Computed values

At the DFT (PBEsol) level, WMo₅C₆ (Amm2) (-1% strain applied along the [001] axis) shows a cell length a of 5.629 angstrom, a unit cell dimension b of 2.908 angstrom, a c lattice constant of 14.88 angstrom, a mass density of 10.03 g/cm^3, an average nearest-neighbour interatomic distance of 2.175 angstrom and a minimum first-shell distance around Mo of 2.174 angstrom.
At the DFT (PBEsol) level, Fe3C (Pnma) shows a cell length a of 4.953 angstrom, a unit cell dimension b of 6.664 angstrom, a c lattice constant of 4.391 angstrom, a mass density of 8.229 g/cm^3, an average nearest-neighbour interatomic distance of 1.948 angstrom and a minimum first-shell distance around Fe of 1.937 angstrom. In experiments on it, a = 5.084, b = 6.74, c = 4.514 Å (100 K, diffraction, on the paper's own axes) and the density is 7.69 g/cm³ (X-ray).
According to PBE+U, NaLi₂VO₃ (P4₂/mnm) has a cell length a of 9.461 angstrom and a c lattice constant of 3.810 angstrom.
At the DFT (PBEsol) level, alpha-Si₃N₄ (P31c) (under biaxial strain of +0.5% in the (11-20) plane) shows a cell length a of 7.794 angstrom, a c lattice constant of 5.662 angstrom, a mass density of 3.142 g/cm^3, an average nearest-neighbour interatomic distance of 1.735 angstrom, a minimum first-shell distance around N of 1.729 angstrom and a maximum first-shell bond length around nitrogen of 1.758 angstrom. In the lab, unstrained Si3N4 (α, P31c) shows a = 7.748, c = 5.618 Å (298 K) and a density of 3.19 g/cm³.
At the PBE+D3(BJ) level, ordered MoS₁.₅Se₀.₅ (P3m1) (+0.5% strain applied along the [11-20] axis) shows a cell length a of 3.180 angstrom, a c lattice constant of 12.22 angstrom, a mass density of 5.676 g/cm^3, an average nearest-neighbour interatomic distance of 2.420 angstrom, a minimum first-shell distance around Mo of 2.395 angstrom and a maximum first-shell bond length around molybdenum of 2.521 angstrom.
At the DFT (PBE) level, ordered Cd₀.₆₂₅Hg₀.₃₇₅S₀.₈₇₅Se₀.₁₂₅ (R3m) shows a cell length a of 4.236 angstrom, a c lattice constant of 83.03 angstrom, a mass density of 5.664 g/cm^3 and an average nearest-neighbour interatomic distance of 2.585 angstrom.
According to DFT (PBE), ordered In₀.₅Ga₀.₅P₀.₅As₀.₅ (Pmm2) (under biaxial strain of +0.75% in the (001) plane) has a cell length a of 4.142 angstrom, a unit cell dimension b of 4.169 angstrom, a c lattice constant of 5.839 angstrom, a mass density of 4.783 g/cm^3, an average nearest-neighbour interatomic distance of 2.493 angstrom and a minimum first-shell distance around In of 2.578 angstrom.
According to DFT (PBEsol), ordered Ba₀.₅Sr₀.₅HfO₃ (Cmmm) (+1.5% strain applied along the [100] axis) has a cell length a of 8.332 angstrom, a unit cell dimension b of 8.241 angstrom, a c lattice constant of 4.134 angstrom, a mass density of 7.931 g/cm^3, an average nearest-neighbour interatomic distance of 2.216 angstrom and a minimum first-shell distance around Ba of 2.794 angstrom.
According to DFT (PBE), SmCo₆Sn₆ (P6/mmm) has a cell length a of 5.404 angstrom and a c lattice constant of 8.613 angstrom.
At the DFT (PBEsol) level, β-Li₂BeSiO₄ shows a cell length a of 4.697 angstrom, a unit cell dimension b of 4.939 angstrom, a c lattice constant of 7.689 angstrom, a mass density of 2.704 g/cm^3, an average nearest-neighbour interatomic distance of 1.714 angstrom and an angle β between the conventional lattice vectors a and c of 127.6 deg. Experimentally, it has a = 4.702 Å (single crystal, single-crystal X-ray diffraction, on the paper's own axes) and a density of 2.688 g/cm³ (liberite).
According to r2SCAN meta-GGA, Hf₂Nb₂CN₃ (Pm) (under biaxial strain of +1.5% in the (001) plane) has a cell length a of 5.592 angstrom, a unit cell dimension b of 3.215 angstrom, a c lattice constant of 5.515 angstrom, a mass density of 10.68 g/cm^3, an average nearest-neighbour interatomic distance of 2.211 angstrom and a minimum first-shell distance around N of 2.213 angstrom.
According to r2SCAN meta-GGA, In₅AlSb₆ (Cm) has a cell length a of 19.97 angstrom, a unit cell dimension b of 4.593 angstrom, a c lattice constant of 9.189 angstrom, a mass density of 5.391 g/cm^3, an average nearest-neighbour interatomic distance of 2.782 angstrom and an angle β between the conventional lattice vectors a and c of 103.3 deg.
According to DFT (PBE), α-CdSO4 (Pmn21) has a cell length a of 6.571 angstrom, a unit cell dimension b of 4.870 angstrom, a c lattice constant of 4.898 angstrom, a mass density of 4.418 g/cm^3, an average nearest-neighbour interatomic distance of 1.624 angstrom and a minimum first-shell distance around O of 1.483 angstrom. In the lab, CdSO4 (Pmn21) shows a = 6.558, b = 4.698, c = 4.719 Å (diffraction, on the paper's own axes) and a density of 4.691 g/cm³ (given as specific gravity).
According to DFT (PBEsol), MoFeNi₂ (Pmmm) (under biaxial strain of +3% in the (001) plane) has a cell length a of 2.619 angstrom, a unit cell dimension b of 3.782 angstrom, a c lattice constant of 4.927 angstrom, a mass density of 9.159 g/cm^3, an average nearest-neighbour interatomic distance of 2.434 angstrom and a minimum first-shell distance around Fe of 2.463 angstrom.
According to DFT (PBEsol), La₆CdInC₂ (P4/mmm) (under biaxial strain of +1.6% in the (110) plane) has a cell length a of 5.175 angstrom, a c lattice constant of 10.47 angstrom, a mass density of 6.424 g/cm^3, an average nearest-neighbour interatomic distance of 2.798 angstrom, a minimum first-shell distance around Cd of 3.607 angstrom and a maximum first-shell bond length around cadmium of 3.711 angstrom.
At the DFT (PBEsol) level, cubic Laves phase TiCo₂ shows a cell length a of 6.544 angstrom, a mass density of 7.856 g/cm^3 and an average nearest-neighbour interatomic distance of 2.447 angstrom. As measured, TiCo2 (Fd-3m) has a = 6.704 Å (MgCu2 type (C15), Ti-rich side, X-ray diffraction).
According to PBE+D3(BJ), BiVSe4 (P-6m2) has a cell length a of 3.501 angstrom, a c lattice constant of 12.99 angstrom, a mass density of 6.934 g/cm^3, an average nearest-neighbour interatomic distance of 2.713 angstrom, a minimum first-shell distance around Se of 2.540 angstrom and a maximum first-shell bond length around selenium of 2.886 angstrom.
At the DFT (PBE) level, Ti₂NbN₃ (Immm) shows a cell length a of 3.041 angstrom, a unit cell dimension b of 4.311 angstrom, a c lattice constant of 9.161 angstrom, a mass density of 6.378 g/cm^3, an average nearest-neighbour interatomic distance of 2.128 angstrom and a minimum first-shell distance around Ti of 2.117 angstrom.
At the DFT (PBE) level, MnP-type PdGe (Pnma) shows a cell length a of 5.834 angstrom, a unit cell dimension b of 3.586 angstrom, a c lattice constant of 6.329 angstrom, a mass density of 8.982 g/cm^3, an average nearest-neighbour interatomic distance of 2.517 angstrom and a minimum first-shell distance around Ge of 2.517 angstrom. Measurements on PdGe (Pnma) find a = 5.782, b = 3.481, c = 6.259 Å (on the paper's own axes).
According to DFT (PBEsol), AlB2-type HfB2 (P6/mmm) (at 8 GPa) has a cell length a of 3.101 angstrom, a c lattice constant of 3.415 angstrom, a mass density of 11.69 g/cm^3, an average nearest-neighbour interatomic distance of 2.018 angstrom, a minimum first-shell distance around Hf of 2.474 angstrom and a maximum first-shell bond length around hafnium of 2.474 angstrom. In experiments on HfB2 (C32, P6/mmm) at ambient pressure, a = 3.14, c = 3.47 Å. In experiments on HfB2 (P6/mmm) at ambient pressure, the density is 11.19 g/cm³.
According to PBE+U, Li₄Fe₃WO₈ (R-3m) has a cell length a of 6.171 angstrom and a c lattice constant of 14.61 angstrom.
According to DFT (PBE), CdAl₂HfO₆ (P-3m1) (under biaxial strain of +3% in the (0001) plane) has a cell length a of 3.507 angstrom, a c lattice constant of 11.15 angstrom, a mass density of 6.166 g/cm^3, an average nearest-neighbour interatomic distance of 1.928 angstrom, a minimum first-shell distance around Hf of 2.163 angstrom and a maximum first-shell bond length around hafnium of 2.274 angstrom.
At the PBE+U level, Ca₄MnO₆ (R-3c) shows a cell length a of 9.261 angstrom and a c lattice constant of 11.21 angstrom.
According to DFT (PBE), alpha-FeSO4 (Cmcm) has a cell length a of 5.309 angstrom, a unit cell dimension b of 8.127 angstrom, a c lattice constant of 6.741 angstrom, a mass density of 3.469 g/cm^3, an average nearest-neighbour interatomic distance of 1.582 angstrom and a minimum first-shell distance around O of 1.483 angstrom. In the lab, it shows a density of 3.65 g/cm³ (α, CrVO4 type, powder, X-ray density).